First-principles data

Compound	Space group	Case	Method	Volume [Å³/atom]	lab value
Mn-Ag-Zn-In compound MnAgZnIn	P4mm	-	HISS	18	-
LaNb2Ir2	Fmmm	-	OFR2	21	-
Ti4GeC2S	P-6m2	-	r2SCAN meta-GGA	13	-
hafnium zirconium oxide HfZrO4	I-4m2	pressurized to 5 GPa	MS-B86bl	14	-
Ba3SeO6	R-3	-	MACE-MPA-0+D3(BJ) (machine-learned potential)	16	-
lutetium copper oxide LuCuO2	P63/mmc	biaxial ε∥ = -0.5%, (10-10) plane	r2SCAN meta-GGA	14	-
BaMnSO	P21/m	biaxial ε∥ = -1%, (010) plane	PET-OMat-S (machine-learned potential)	21	-
lithium bismuth sulfide Li3BiS4	I-42m	-	r²SCAN+SOC	22	-
Hf3N2O3	Cmcm	-	r2SCAN meta-GGA	14	-
orthorhombic CsPbBr3	-	uniaxial strain ε = +1.2% along [100]	PET-OMAD-S+D3(BJ) (machine-learned potential)	34	unstrained CsPbBr3 (Pnma): volume 39.66 Å³/atom (293 K, diffraction)
Sr2Pt2GaGe	P4mm	-	optB86b-vdW	24	-
ZrAuGa	F-43m	-	DFT (PBEsol)	20	-
KMg4Sb3	R-3m	-	vdW-DF-C09	30	-
Al-W-Mo compound Al3W2Mo	P2/m	-	PET-OMat-S (machine-learned potential)	16	-
titanium cobalt silicide Ti4CoSi	I422	-	GAM	15	-
Mg-Sc-Pt compound Mg3Sc3Pt2	P-62m	-	HSE06 hybrid DFT	20	-